Compound  Space group  experiment  Theory  Result
Ce4HfO10  R-3m, No. 166  -  r²SCAN  average volume per atom 12.9 Å³ per atom
Cs2UCl6  P-3m1, No. 164  -  r²SCAN+U  valence-band effective DOS at 300 K 3e+20 cm⁻³; splitting between the top valence band and the next same-spin band 0.07 eV; splitting between the highest spin-up and highest spin-down valence states 1.56 eV
Ti4NiBi2  I4/mcm, No. 140  -  r²SCAN  net spin moment 0.00 μ_B/atom
Pd2AsTe  P2_1/c, No. 14  -  r²SCAN  shortest Pd–As bond length 2.53 angstrom; shortest Pd–Te bond length 2.67 angstrom
Na3Mn2InSe6  C2/m, No. 12  -  r²SCAN  worst-axis ρ0λ 91.8 ×10⁻¹⁶ Ω m²; charge-current spin polarization Pj 100 %
Sr2TaO3N  Immm, No. 71  -  r²SCAN  hole effective mass along b 0.15 mₑ; hole eff. mass (a direction) 1.2 mₑ; c-axis hole mass mh,c 15 mₑ
K2W2O7  P2_1/c, No. 14  -  r²SCAN  11 component of the elastic stiffness tensor in Voigt notation 156 GPa; 12 component of the elastic stiffness tensor in Voigt notation 26.7 GPa; 13 component of the elastic stiffness tensor in Voigt notation 61.2 GPa; 22 component of the elastic stiffness tensor in Voigt notation 61.5 GPa; 23 component of the elastic stiffness tensor in Voigt notation 31.0 GPa; 33 component of the elastic stiffness tensor in Voigt notation 157 GPa
Na3Mn2CrSe6  C2/m  -  r²SCAN  heat of formation -1.03 eV per atom
TaAs  I41md  -  r²SCAN  color coordinate L* 74; CIE a* 0.00; b* (CIELAB color) 2; CIELAB chroma 2
La2Ni3ZnSi4  P-4m2, No. 115  -  r²SCAN  mean Bader atomic volume of lanthanum 19.9 Å^3; mean Bader atomic volume of nickel 14.9 Å^3; mean Bader atomic volume of zinc 14.2 Å^3; mean Bader atomic volume of silicon 16.7 Å^3
Li3CuZr2S6  C2/m, No. 12  -  r²SCAN  conduction-band density-of-states effective mass 1.0 mₑ; effective density of states at the conduction band edge at 300 K 2.7e+19 cm⁻³; CB1–CB2 separation 0.47 eV; hole effective mass mh* 0.91 mₑ; density-of-states mass md* for holes 0.85 mₑ; valence-band effective DOS at 300 K 2e+19 cm⁻³
AuSc4Se2S  P2/m, No. 10  -  r²SCAN  mean Bader charge on gold atoms -2.00 e; mean Bader charge on scandium atoms 1.64 e; mean Bader charge on selenium atoms -1.48 e; mean Bader charge on sulfur atoms -1.59 e
TiNbGe  P4/nmm, No. 129  -  r²SCAN  magnitude of the Nb quadrupole coupling constant 59.3 MHz; Nb NQR frequency ν_NQR (highest line) 9.88 MHz; Ge-site Vzz -3.32 ×10²¹ V/m²; asymmetry parameter of the electric field gradient at Ge 0.01; magnitude of the Ge quadrupole coupling constant 15.7 MHz; Ge NQR frequency ν_NQR (highest line) 2.62 MHz
C9H10ClCuNO3P  P-1, No. 2  -  r²SCAN+rVV10  mean Bader charge on nitrogen atoms -1.40 e; mean Bader charge on hydrogen atoms 0.15 e; mean Bader charge on copper atoms 0.63 e; mean Bader charge on carbon atoms 0.24 e; mean Bader charge on phosphorus atoms 1.37 e; mean Bader charge on oxygen atoms -1.19 e
Ba4CaTe5  R-3m, No. 166  -  r²SCAN+rVV10  11 component of the elastic stiffness tensor in Voigt notation 57.3 GPa; 12 component of the elastic stiffness tensor in Voigt notation 18.2 GPa; 13 component of the elastic stiffness tensor in Voigt notation 25.4 GPa; 33 component of the elastic stiffness tensor in Voigt notation 52.3 GPa; 44 component of the elastic stiffness tensor in Voigt notation 28.2 GPa; 14 component of the elastic stiffness tensor in Voigt notation 10.3 GPa
NaCe5Te8  I-4  -  r²SCAN+rVV10  saturation magnetisation μ_0M_s 0.026 T
P4N4Cl8  P4_2/n, No. 86  -  r²SCAN + SOC  spin-orbit-induced spin splitting in the valence band 0.00 meV; α (VB spin splitting) 0.00 eV Å; energy separation of the spin-split conduction bands 0.00 meV; spin-splitting strength α in the conduction band 0.00 eV Å
Ca2LaMn2O7  Cmcm, No. 63  -  r²SCAN+U  oxygen 2p occupation number per atom 5.1; centroid of the occupied O 2p PDOS (EF = 0) -3.85 eV
Sr3Ga3SbSi2O14  P321, No. 150  -  r²SCAN shifted to the HSE06 gap  long-wavelength refractive index 1.72; optical dielectric constant 2.97; real part of the complex refractive index at 589 nm 1.74; birefringence in the long-wavelength limit 0.019; birefringence value (Δn) at λ = 589 nm 0.019; V-number 57
K3GaF6  R-3  K3GaF6 (Fm-3m): volume = 16.26 Å³/atom (diffraction)  r²SCAN  average volume per atom 16.2 Å³ per atom
SrBi2ScO6  R3, No. 146  -  r²SCAN  computed band gap with SOC 0.00 eV
MnNiSi  Pnma  net moment = 0.873 μB/atom  r²SCAN  saturation magnetisation μ_0M_s 0.99 T; spin polarisation at the Fermi level -10 %
CaSc2Mg3  P4/mmm, No. 123  -  r²SCAN  shortest Sc–Mg bond length 3.13 angstrom; shortest Ca–Mg bond length 3.42 angstrom
PaPt2Al  P6_3/mmc, No. 194  -  r²SCAN  ε2^inter(0.5 eV) 49; ε2^inter(0.75 eV) 28; ε2^inter(1 eV) 23; ε2^inter(1.25 eV) 21; ε2^inter(1.5 eV) 20; ε2^inter(2 eV) 15